{"compound": "Lu2SSe2", "space_group": "Immm", "method": "CAM-B3LYP", "calculated E_g^dir [eV]": 5.200}
{"compound": "ordered SnSe0.5Te0.5", "space_group": "Pmn21", "system": "uniaxial [100] strain of +2.4%, laterally clamped", "method": "evGW@r2SCAN", "calculated E_g^dir [eV]": 1.140}
{"compound": "RbTaCl6", "space_group": "Cmme", "system": "under 2.5 GPa pressure", "method": "HSE06@PBE", "calculated E_g^dir [eV]": 2.749}
{"compound": "PbSnO3 (lead metastannate)", "space_group": "R-3", "system": "under 6 GPa pressure", "method": "HSE", "calculated E_g^dir [eV]": 3.955, "measured": "PbSnO3 (Fd-3m) at ambient pressure: band gap 2.8 eV (powder, UV-vis diffuse reflectance)"}
{"compound": "KYCl2Br2", "space_group": "R3m", "method": "HSE06@PBE", "calculated E_g^dir [eV]": 5.659}
{"compound": "Cd2Zn2S3Se", "space_group": "P3m1", "method": "GLLB-SC", "calculated E_g^dir [eV]": 2.383}
{"compound": "Lu2Al3P3S3", "space_group": "Pmm2", "method": "N12-SX", "calculated E_g^dir [eV]": 2.689}
{"compound": "RbGaAsH", "space_group": "P63mc", "method": "r²SCAN", "calculated E_g^dir [eV]": 1.392}